[rVV10] PtS2 (P63mc) (remark: without LO-TO splitting): highest zone-center phonon = 322 cm⁻¹; vs expt.: PtS2 (P-3m1): highest zone-centre phonon = 343 cm⁻¹ (film, Raman)
[PET-OMat-S (machine-learned potential)] Cu₂GeTe₃ (P31m, No. 157) (remark: without LO-TO splitting): highest zone-center phonon = 198 cm⁻¹
[PBEsol] w-BN (P63mc), +1.12% shear strain between [1-100] and [11-20] (remark: without LO-TO splitting): highest zone-center phonon = 1117 cm⁻¹; vs expt.: unstrained BN (hexagonal, AA' stacking, P63/mmc): highest zone-centre phonon = 1366 cm⁻¹ (Raman spectroscopy)
[r2SCAN] NaIF₆ (R-3, No. 148) (remark: without LO-TO splitting): highest zone-center phonon = 578 cm⁻¹
[BEEF-vdW] fct CoPt, +1.2% strain applied along the [110] axis (remark: without LO-TO splitting): highest zone-center phonon = 203 cm⁻¹
[PET-MAD-S 1.6 (machine-learned potential)] MgHfIrAl (F-43m, No. 216) (remark: without LO-TO splitting): highest zone-center phonon = 337 cm⁻¹
[r2SCAN] LaWO₄ (Cmmm, No. 65), keeping the ScWO₄ lattice (remark: without LO-TO splitting): highest zone-center phonon = 1087 cm⁻¹
[HISS] Mn3Pb (Pm-3m) (remark: not the ground state; without LO-TO splitting): highest zone-center phonon = 174 cm⁻¹
[PET-MAD-S 1.6+D3(BJ) (machine-learned potential)] BaAl2O4 (P6322), +0.75% uniaxial strain along [1-100] (remark: without LO-TO splitting): highest zone-center phonon = 970 cm⁻¹
[PBEsol] NiCu (Pm-3m), on the lattice of PdCu (remark: without LO-TO splitting): highest zone-center phonon = 188 cm⁻¹
[PBEsol] LiKSO₄ (I-4, No. 82) (remark: without LO-TO splitting): highest zone-center phonon = 1102 cm⁻¹
[PET-OMat-S (machine-learned potential)] Cu₅Ge (R32, No. 155) (remark: without LO-TO splitting): highest zone-center phonon = 241 cm⁻¹
[BEEF-vdW] MgAl (P4/mmm, No. 123) (remark: without LO-TO splitting): highest zone-center phonon = 280 cm⁻¹
[PET-MAD-S 1.6 (machine-learned potential)] ordered Hg₀.₅Zn₀.₅Se₀.₇₅Te₀.₂₅ (Cm, No. 8), +2.4% biaxial strain parallel to (001) (remark: without LO-TO splitting): highest zone-center phonon = 201 cm⁻¹
[r2SCAN] Be4Se3O (P-43m) (remark: without LO-TO splitting): highest zone-center phonon = 657 cm⁻¹
[BEEF-vdW] TiNbMoCo (F-43m, No. 216) (remark: without LO-TO splitting): highest zone-center phonon = 247 cm⁻¹
[HSE06] Ti₂Ta₅Mo (I4/mmm, No. 139) (remark: without LO-TO splitting): highest zone-center phonon = 243 cm⁻¹
[r²SCAN+D3(BJ)] ordered Ta₀.₅Nb₀.₅S₀.₅Se₁.₅ (P3m1, No. 156) (remark: without LO-TO splitting): highest zone-center phonon = 363 cm⁻¹
[PBEsol] TaMoZnPt (Pmmm, No. 47) (remark: without LO-TO splitting): highest zone-center phonon = 238 cm⁻¹
[PBEsol] MoTaW₄ (Cmmm, No. 65) (remark: without LO-TO splitting): highest zone-center phonon = 243 cm⁻¹
[PBEsol] Pb₂Nb₂O₇ (C2/m, No. 12) (remark: without LO-TO splitting): highest zone-center phonon = 828 cm⁻¹
[r2SCAN] Ir₂SbAsSe₂ (P2₁, No. 4), [001] axis strained by -2.25%, remaining dimensions unchanged (remark: without LO-TO splitting): highest zone-center phonon = 272 cm⁻¹
[HSE06] FeNi₂Te₄ (C2/m, No. 12) (remark: without LO-TO splitting): highest zone-center phonon = 236 cm⁻¹
[PET-OMat-S (machine-learned potential)] VPtGa₂ (P4/mmm, No. 123) (remark: without LO-TO splitting): highest zone-center phonon = 252 cm⁻¹
[HSE06] K₅InO₂S (P4/mmm, No. 123) (remark: without LO-TO splitting): highest zone-center phonon = 406 cm⁻¹
[MACE-MPA-0 (machine-learned potential)] ordered Mg₀.₂₅Cd₀.₅Zn₀.₂₅O (R3m, No. 160) (remark: without LO-TO splitting): highest zone-center phonon = 557 cm⁻¹
[PET-OMat-S (machine-learned potential)] LiZrCu₄ (F-43m, No. 216) (remark: without LO-TO splitting): highest zone-center phonon = 354 cm⁻¹
[HSE06] ordered Rb₀.₅Li₀.₅Cl (P4/nmm, No. 129) (remark: without LO-TO splitting): highest zone-center phonon = 385 cm⁻¹
[PBEsol] Ag4Ti2S2Te3Se (P1) (remark: without LO-TO splitting): highest zone-center phonon = 401 cm⁻¹
[r2SCAN] NaZnAsO₄ (I-4, No. 82), +2% strain applied along the [100] axis (remark: without LO-TO splitting): highest zone-center phonon = 836 cm⁻¹
[PBEsol] delta-AuSn (remark: without LO-TO splitting): highest zone-center phonon = 162 cm⁻¹
[HSE06] AuIn (Pnma, No. 62) (remark: without LO-TO splitting): highest zone-center phonon = 145 cm⁻¹